First-principles data

BeZn4S3Te2 (R3m), +1% biaxial strain in the (10-10) plane / HSE06 / computed smallest direct gap 1.256 eV / elastic strain energy 1.568 meV/atom / average in-plane stress (tensile positive) 1.122 GPa
inverse Heusler Mn2NiGa (F-43m) / HSE06 / net magnetic moment μ 2.3 Bohr magnetons per atom
Nb3Te2 (I4/mmm), +1% biaxial strain in the (001) plane / HSE06+D3(BJ) / DOS near EF (about ±0.2 eV) 0.412 states/eV per atom / elastic strain energy 4.364 meV/atom / average in-plane stress (tensile positive) 3.407 GPa
2H-SnS2 (P-3m1), -0.8% biaxial strain in the (10-10) plane / r2SCAN+D3(BJ) (remark: without LO-TO splitting) / highest optical phonon frequency at Γ 347 cm⁻¹ [experiment: unstrained SnS2 (P-3m1): highest zone-centre phonon = 339 cm⁻¹ (single crystal, room-temperature far-infrared reflectivity)]
Au4SnIn (Cmmm) / LDA (remark: doubtful: it relaxed to a cell whose proportions differ from the given one's by over 8%) / mean atomic volume 19 Å³ per atom
SiPtO4 (I41md) / HSE06 / computed band gap 3.1 eV
Sr2Y3ScO8 (Pmn21) / r2SCAN / density 5.204 g cm⁻³ / ⟨dNN⟩ 2.257 Å / unit-cell parameter a 3.357 Å / b lattice parameter 9.905 Å / c 11.80 Å / average distance d_avg from Y to the 6 nearest atoms 2.282 Å
BaSr2Tl3Sn3H3 (R3) / PBEsol (remark: without LO-TO splitting) / highest optical phonon frequency at Γ 936 cm⁻¹
Be2SnSiAs4 (I-4), -1.6% biaxial strain in the (110) plane / PET-OMat-S (machine-learned potential) / elastic strain energy 5.205 meV/atom / average in-plane stress (tensile positive) -2.548 GPa
Mg3PtCu2 (P4/mmm) / r2SCAN+SOC / computed band gap 0.0 eV
ordered Mg0.75Hg0.25Te (P-43m) / r2SCAN (remark: without LO-TO splitting) / highest optical phonon frequency at Γ 266 cm⁻¹
Hg2Cd3S4Se (R3m) / mBEEF (remark: doubtful: it includes the strain energy of another functional's geometry) / enthalpy of formation -0.5 eV per atom
AuSb (Cmcm) / r2SCAN / resistivity ρ at 300 K 16 uOhm cm
PdNiSi2 (P4/mmm) / r2SCAN / density 7.390 g cm⁻³ / ⟨dNN⟩ 2.491 Å / unit-cell parameter a 2.770 Å / c 6.479 Å / mean distance between the silicon site and the 13 closest atoms 2.642 Å
LaSc2LuO6 (P3m1), on the lattice of LaY2LuO6 / r2SCAN+D3(BJ) / static dielectric constant κ 36
RhNiMg2 (P4/mmm) / r2SCAN / lowest q = 0 optical phonon frequency ν_opt (minus sign if imaginary) 97.37 cm⁻¹
Ca2SSe (P4/mmm), +1.5% biaxial strain in the (001) plane / r2SCAN / mean atomic volume 25 Å³ per atom
Nb4V2Cu3Au (Amm2) / r2SCAN / DOS near EF (about ±0.4 eV) 0.649 states/eV per atom / energy relative to the composition-weighted average of Nb2VAu2 and Nb2VCu2 in their I4/mmm forms -1.120 meV/atom
YCd2SbO6 (R3) / HSE06 / mean atomic volume 13 Å³ per atom
Hf4V3MoGa4 (I-42m) / r2SCAN / mean atomic volume 17 Å³ per atom
Ta4Rh4Ga2BiSb (I-4) / PBEsol / hole eff. mass (directional harmonic avg.) 0.569 m_e / VRH shear modulus G 69.54 GPa / modulus of elasticity (Hill average) 184.9 GPa / single-crystal elastic constant C11 257.9 GPa / single-crystal elastic constant C12 143.0 GPa
WC-type ZrTe / r2SCAN (remark: without LO-TO splitting) / highest optical phonon frequency at Γ 203 cm⁻¹
AuAlSe2 (I-42d), on the lattice of AgAlSe2 / r2SCAN (remark: without LO-TO splitting) / highest optical phonon frequency at Γ 344 cm⁻¹
ordered CdSe0.6Te0.4 (R3m) / MACE-MPA-0 (machine-learned potential) / lowest q = 0 optical phonon frequency ν_opt (minus sign if imaginary) 21.78 cm⁻¹
Ag3PS4 (I-42m) / LDA / CBM effective mass 0.20 m_e
TiSiC2 (P-4m2), -1.5% uniaxial strain along [110], other dimensions held / PET-MAD-S 1.6 (machine-learned potential) / elastic strain energy 2.069 meV/atom / uniaxial tensile stress (negative in compression) -3.863 GPa
orthorhombic HgO / EV93 / computed band gap 1.6 eV [experiment: band gap = 1.9 eV (powder)]
Ba3Ca3Sr2Ta4O18 (P-6) / PBEsol / enthalpy of formation -3.1 eV per atom
Ba2ScTaO6 (P4/mmm) / HSE06 / unit-cell parameter a 5.837 Å / c 4.094 Å / density 7.103 g cm⁻³ / ⟨dNN⟩ 2.180 Å
ZrAuAl (P63mc), on the lattice of ZrAuGa / r2SCAN+SOC / computed band gap 0.0 eV
ZnTiO3 (P-1), +1% biaxial strain in the (001) plane / r2SCAN / static dielectric constant κ 18 [experiment: unstrained ZnTiO3 (R-3): static permittivity = 19 (ceramic, at 10 GHz)]
ZnCdSn2P3As (P1), -1% biaxial strain in the (001) plane / PBEsol / mean atomic volume 24 Å³ per atom